Computed values

hexagonal N2TeZr2 [#194] (-1% biaxial strain in the (0001) plane) was studied in MS-PBEl, where its V/N equals 16.6 Å3/atom.
hexagonal OPb [#186] was studied in vdW-DF, where its V/N equals 24.4 Å3/atom. Measurements on OPb (P4/nmm) find a volume of 19.83 Å³/atom (295 K, diffraction).
Within r2SCAN, cubic Cu4ScZn [#216] is found to have a V/N of 13.5 Å3/atom.
Zr4PdAu [P4/mmm] was studied in PET-OMat-S (machine-learned potential), where its V/N equals 20.7 Å3/atom.
monoclinic O2Sn [#12] was studied in r2SCAN, where its V/N equals 14.0 Å3/atom. Measurements on O2Sn (P42/mnm) find a volume of 11.92 Å³/atom (diffraction).
Within MACE-MPA-0 (machine-learned potential), orthorhombic Ba2PtSb2Zn [#38] is found to have a V/N of 31.2 Å3/atom.
tetragonal PdPtTi4 [#123] was studied in PBEsol, where its V/N equals 15.5 Å3/atom.
Within BLYP, tetragonal CoNi2Sc3 [#123] is found to have a V/N of 16.2 Å3/atom.
tetragonal NNbO2Pb [#108] was studied in HISS, where its V/N equals 14.0 Å3/atom.
rhombohedral Hf3SeTe2 [#155] was studied in r2SCAN, where its V/N equals 22.1 Å3/atom.
monoclinic Cd2O6SrW [#12] was studied in r2SCAN, where its V/N equals 13.8 Å3/atom.
alpha-O2Pb (+0.5% uniaxial strain along [100]) was studied in HSE06, where its V/N equals 13.5 Å3/atom. In experiments on unstrained O2Pb (Pbcn), the volume is 13.49 Å³/atom (diffraction).
Within optPBE-vdW, Cs2AgTaSe4 [Fddd] (+1% uniaxial strain along [010]) is found to have a V/N of 36.5 Å3/atom.
rhombohedral Ba8Ni3Pt [#166] was studied in SevenNet-0 (machine-learned potential), where its V/N equals 46.8 Å3/atom.
rhombohedral Ba2GaRh2 [#166] was studied in SevenNet-0 (machine-learned potential), where its V/N equals 35.0 Å3/atom.
tetragonal FeLaMnSn2 [#119] was studied in r2SCAN (remark: not the ground state), where its V/N equals 23.0 Å3/atom.